HSE06, on the structure from r²SCAN+rVV10, of the electrons alone, at long wavelengths gives rhombohedral CaSn(BO3)2 (#148) a HSE06 refractive index of 1.732 and a birefringence Δn calculated with HSE06 of 0.117. In experiments on it, the refractive index is 1.778 (at 589 nm, in the basal plane, mineral optical data) and the size of the birefringence is 0.118 (nordenskioldine).
HSE06 hybrid DFT gives monoclinic Zn8Ti3SnO16 (#6) a bandgap calculated with spin–orbit coupling (SOC) of 3.43 eV.
r2SCAN meta-GGA gives KCuPtS3 (Cmcm) a ΔHf of -0.60 eV per atom.
vdW-DF-cx predicts that rhombohedral ZrSnO3 (#148) has a ΔHf of -2.56 eV per atom.
DFT (PBEsol) predicts that tetragonal Ta4RuP (#124) has a volume per atom of 16.1 A^3/atom.
r2SCAN meta-GGA predicts that α-lanthanum disulfide has a me* of 0.45 m_e.
r²SCAN+rVV10 predicts that K2SiP2 (Ibam) has a mass per unit volume of 2.10 g/cm³, an E_hull (compound itself excluded from the hull) of -104 meV/atom and an E_coh of 3.36 eV per atom.
r2SCAN meta-GGA gives orthorhombic cadmium pyroniobate (Cd2Nb2O7) (#46) a clamped-ion dielectric permittivity ε(∞) of 5.57, a lowest zone-center optical phonon frequency of 31 cm⁻¹, a maximum phonon frequency ω_max at Γ (with NAC) of 901 cm⁻¹, an average frequency ω_avg of the polar lattice vibrations of 41 cm⁻¹ and a phonon contribution to the static relative permittivity of 283.2.
DFT (PBEsol) gives hexagonal LuAuGe (#186) a volume per atom of 19.4 A^3/atom. When it is measured, the volume is 19.68 Å³/atom (diffraction).
DFT (PBEsol) gives cubic Ni3TlN (#221) a magnetic moment per atom of 0.00 μ_B/atom.
r2SCAN meta-GGA gives HfBi (Cmcm) a fraction of incident solar radiation absorbed by a flat surface of 48 %, a plasmonic quality factor −ε1/ε2 at 250 nm of 0.18, a R(250 nm) of 51 %, a visible light transmittance of a film 10 nm thick of 21 %, a variation of reflectance R with polarisation at 250 nm of 7 points and an intermediate-to-maximum principal plasma frequency ratio of 0.96.
linear response in r²SCAN predicts that cubic Lu3Th (#221) has an EPC constant λ calculated with r2SCAN of 0.61.